DFT results

[PBEsol] intermetallic Ru5Ni3(11-20) slab (space group No. 156), 6.6 Å thin film: surface energy = 3.3 J/m²
[HSE12] scandium hafnium boride (Sc2HfB6) (space group No. 191): density of states within about 0.2 eV of the Fermi level = 0.187 states/eV per atom
[PBEsol] WC-type RuB, Co at the Ru position, 1 out of 18: substitution energy = 0.8 eV
[mBJ] barium lead chloride (BaPbCl4) (space group No. 123): calculated widest gap near the Fermi level = 4.554 eV, calculated gap between filled and empty levels = 4.554 eV
[LDA] intermetallic Ca5Ga2Al (space group No. 69), In at the Ga position, 1 out of 8 (remark: doubtful: it includes the strain energy of another functional's geometry): substitution energy = 0.1 eV
[rVV10] zirconium platinum selenide (Zr2Pt3Se10) (space group No. 164), neutral Se-on-Pt antisite (site 2 of 2), 45-atom supercell: density of states within about 0.4 eV of the Fermi level = 0.227 states/eV per atom
[PBEsol] intermetallic LaIr3Ni2 (space group No. 191), Fe at the Ni position, 1 out of 12: density of states within about 0.4 eV of the Fermi level = 0.949 states/eV per atom, spin polarisation near the Fermi level = -3.34 %, net spin moment of the cell = 2.239 μB, largest spin moment on one atom = 2.354 μB
[PBEsol] intermetallic BaAuGa2(001) slab (space group No. 63), 3.6 Å thin film: density of states within about 0.2 eV of the Fermi level = 1.066 states/eV per atom
[r2SCAN] intermetallic VPd12 (space group No. 204), Pt at the Pd position, dopant: Pt, 4.17%: density of states within about 0.4 eV of the Fermi level = 1.192 states/eV per atom
[HSE06] Pd2Ag5 (space group C2/m), neutral Ag vacancy (site 3 of 3), 28-atom cell: density of states within about 0.4 eV of the Fermi level = 0.214 states/eV per atom
[vdW-DF3-opt1] intermetallic Ag2Cu7 (space group No. 139): density of states within about 0.2 eV of the Fermi level = 0.299 states/eV per atom
[HSE06] iridium silicide (IrSi) (space group No. 14), (100) slab, 4.2 Å thin film: calculated band gap = 0.0 eV
[rev-vdW-DF2] Hf2Co2In, (100) film, about 7 Å thick (on the ordered crystal's own axes), with Ir for the outermost Co: work function = 4.2 eV
[rVV10] TaSeS (space group Cm): volume = 22 Å³ per atom
[r2SCAN] intermetallic VFePt2(001) slab (space group No. 59), 9.4 Å thin film (remark: doubtful): density of states within about 0.2 eV of the Fermi level = 0.608 states/eV per atom, spin polarisation near the Fermi level = -46.86 %, largest spin moment on one atom = 3.268 μB
[r2SCAN] HfTaSSe3 (space group No. 156), I at the S position, 1 out of 4 (remark: doubtful: it includes the strain energy of another functional's geometry): substitution energy = 0.0 eV
[r2SCAN] ScPd5Te (space group P4/mmm), P substituting for Te, 1 in 4: density of states within about 0.4 eV of the Fermi level = 0.331 states/eV per atom
[r2SCAN] MgIn7La4Pt2Li2 (space group No. 1): calculated band gap = 0.0 eV
[LDA] intermetallic SrRh2 (space group No. 194), Ag at the Rh position (site 1 of 2), dopant: Ag, 12.5%: density of states within about 0.4 eV of the Fermi level = 1.081 states/eV per atom
[HSE06] intermetallic Ni3In (space group No. 194), Rh at the In position, 1 out of 6 (remark: doubtful: the average over energy may be far from the value at the Fermi level itself, and can even change the other way): spin polarisation near the Fermi level = -14.51 %
[HSE06] Ta3Nb5C6Si2 (space group P3m1) (remark: doubtful: it includes the strain energy of another functional's geometry): formation energy = -0.7 eV per atom
[PBEsol] intermetallic MoFeRhNi (space group No. 119): elastic constant C12 = 216.9 GPa, elastic constant C13 = 201.2 GPa, elastic constant C33 = 415.6 GPa, elastic constant C44 = 148.6 GPa, largest spin moment on one atom = 2.196 μB, Poisson's ratio (Hill average) = 0.300
[MEAM (force field)] Pt (space group I4/mmm), (110) surface, 16.6 Å film: surface energy = 1.1 J/m² [experiment: Pt (Fm-3m): mean surface energy 2.49 J/m² (by extrapolating the liquid's surface tension to 0 K)]
[r²SCAN+D3(BJ)] intermetallic TiGaAl (space group No. 141), neutral Al vacancy, 24-atom supercell: density of states within about 0.4 eV of the Fermi level = 0.457 states/eV per atom
[MACE-MPA-0 (machine-learned potential)] zirconium vanadium carbide (Zr2VC) (space group No. 194): volume = 17 Å³ per atom
[GAM] cerium titanium germanide (CeTiGe) (space group No. 129), (100) slab, 8.0 Å thin film: net magnetic moment = 0.6 μB per atom
[PBEsol] intermetallic PdGa4Al (space group No. 140), neutral Ga-on-Al antisite, 24-atom supercell, referenced to the pure elements: formation energy = 0.2 eV
[HSE06] iridium boride (Ir2B3) (space group No. 194), neutral interstitial O atom, 70-atom supercell (remark: doubtful: the cells may differ in a second way, such as a distortion that only some of them made, so their differences needn't come from the stated change): density of states within about 0.4 eV of the Fermi level = 0.146 states/eV per atom
[HSE06] InAl3N4 (space group Pm), neutral N vacancy (site 3 of 8), 32-atom cell: calculated widest gap near the Fermi level = 2.334 eV, calculated gap between filled and empty levels = 0.503 eV, net spin moment of the cell = 1 μB, largest spin moment on one atom = 0.084 μB
[PBEsol] ZnGeSbP (space group No. 24): volume = 24 Å³ per atom
[r²SCAN+rVV10+SOC] copper zinc aluminum selenide (Cu2ZnAlSe4) (space group No. 121), Pb at the Al position, 1 out of 4: density of states within about 0.4 eV of the Fermi level = 0.447 states/eV per atom
[AM05] Hf3Si2 (space group P4/mbm), Sn substituting for Si, 1 in 12 (remark: doubtful: it includes the strain energy of another functional's geometry): substitution energy = 1.7 eV